Calculated properties

C16H20Cl2CuN4O10 (P-1, triclinic) by r²SCAN+rVV10 => theoretical band gap 1.77 eV
Cs2WBrF6 (C2/m) by HSE06 => theoretical band gap 2.10 eV
C2H8Cl3MnN (P21/c) by HSE06 => theoretical band gap 5.53 eV
C13H9Fe2NO6S (P-1, triclinic) by r²SCAN+rVV10 => theoretical band gap 2.46 eV
BMnTi (P-62m, hexagonal) by r²SCAN => theoretical band gap 0.00 eV
CaY2Se4 (Cmcm) by HSE06 => theoretical band gap 1.72 eV
1T'-tungsten ditelluride (P2_1/m, monoclinic) by HSE06 => theoretical band gap 0.00 eV [observed: WTe2 (1T' monolayer, Pmn21): band gap 0.06 eV (monolayer, film, ARPES)]
AuCuK4Sb2 (C2/m, monoclinic) by HSE06 => theoretical band gap 1.62 eV